DFT results

When orthorhombic KSrP in Pnma is calculated with r²SCAN, the cell volume per atom is 32 Å^3/atom.
When triclinic Ag24Mg7TiF48 in P-1 is calculated with r²SCAN, the cell volume per atom is 13 Å^3/atom.
When monoclinic CaZrSi2O7 in C2 is calculated with HSEsol, the cell volume per atom is 12 Å^3/atom. In experiments on it, the volume is 12.38 Å³/atom (diffraction).
When 1T-vanadium disulfide is calculated with r2SCAN+rVV10, the cell volume per atom is 18 Å^3/atom.
We ran r²SCAN on spinel Lu2CdSe4 and found that its cell volume per atom is 28 Å^3/atom.
We ran r²SCAN on monoclinic barium orthotitanate (Ba2TiO4) in P2_1/c and found that its cell volume per atom is 18 Å^3/atom. In experiments on it, the volume is 17.61 Å³/atom (diffraction).
We ran rev-vdW-DF2 on rhombohedral CdAlSbTe in R3m and found that its cell volume per atom is 32 Å^3/atom.
We ran r2SCAN+rVV10 on orthorhombic ThRu2P2 in Pnma and found that its cell volume per atom is 16 Å^3/atom.
When tetragonal AuInTe2 in I-42m is calculated with r2SCAN+rVV10, the cell volume per atom is 33 Å^3/atom.
We ran r2SCANh on PbMg7Hg4Zn4S16 in I-4 (no spin) and found that its cell volume per atom is 23 Å^3/atom.
When triclinic CoTe7Se8O32 in P1 is calculated with HSEsol, the cell volume per atom is 15 Å^3/atom.
When hexagonal Mg2HfTa3N6 in P6_3/mcm is calculated with r²SCAN, the cell volume per atom is 10 Å^3/atom.